With r²SCAN+rVV10, we obtain for defect chalcopyrite HgGa2Te4 (I-4) a cell volume per atom of 31.8 Å³/atom. Calculations on NaBr·H2O (Pmma, orthorhombic) with r²SCAN+rVV10 yield a formation energy of -1.35 eV atom⁻¹. Calculations on Ge2SeS (R3m) with HSE06 yield a calculated minimum vertical gap between the valence and conduction bands of 0.73 eV. In experiments on Ge2SeS (alloy, Pnma), the smallest direct gap is 1.38 eV (polarised absorption and photoreflectance). Calculations on BaGa2As2O7 (R32, rhombohedral) with HSE06 yield a calculated Eg of 5.40 eV. Calculations on double perovskite Sr2NiUO6 with r²SCAN+U (remark: the magnetic order is undecided) yield a maximum on-site magnetic moment of 1.69 Bohr magnetons, a magnetisation μ0M of 0.00 T and a FM stabilisation energy against the most favourable competing order of 0.0 meV per magnetic atom. With r²SCAN+rVV10, we obtain for CuCr2Se3Cl (R-3m, rhombohedral) an energy difference ΔE = E(AFM) − E(FM) with both states in the same structure of 13.1 meV per magnetic atom, a shift in FM stabilisation energy relative to antiparallel order for each 1% of volume expansion of 0.42 meV per magnetic atom, a volume expansion with ferromagnetically aligned spins relative to antiferromagnetically aligned spins of 0.21 % and a ratio of magnetic moment magnitudes, parallel to antiparallel spin order of 1.02. Calculations on BaNi3As3 (Pm-3n, cubic) with PBE yield a net spin moment of 0.00 μ_B/atom. With r2SCAN, we obtain for Tl3AlF6 (I4/mmm, tetragonal) a net spin moment of 0.00 μ_B/atom. With r²SCAN0, we obtain for AlPO4 (I-4, tetragonal) a formation energy of -2.94 eV atom⁻¹. As measured, AlPO4 (hexagonal, P3121) has a formation enthalpy of -1734 kJ/mol, or -2.995 eV/atom (298.15 K). Calculations on BiZnO2Br (P4mm, tetragonal) with HSE06 yield a calculated minimum vertical gap between the valence and conduction bands of 3.97 eV. Calculations on LiFe3O4 (P-1, triclinic) with r²SCAN+U yield a cell volume per atom of 9.8 Å³/atom. Calculations on AgGdCuI5 (Cc, monoclinic) with r2SCAN yield a formation energy of -0.92 eV atom⁻¹. Calculations on KAlCr2O8 (C2/m) with r2SCAN yield a formation energy of -2.23 eV atom⁻¹. Calculations on YFeI (P4/nmm, tetragonal) with r²SCAN+rVV10 (remark: the magnetic order is undecided) yield a net spin moment of 0.00 μ_B/atom. With r2SCAN, we obtain for EuB4O7 (P1, triclinic) (remark: the magnetic order is undecided) a net spin moment of 0.58 μ_B/atom. With r2SCAN, we obtain for YAcO2Cl2 (Pmc2_1, orthorhombic) a net spin moment of 0.00 μ_B/atom.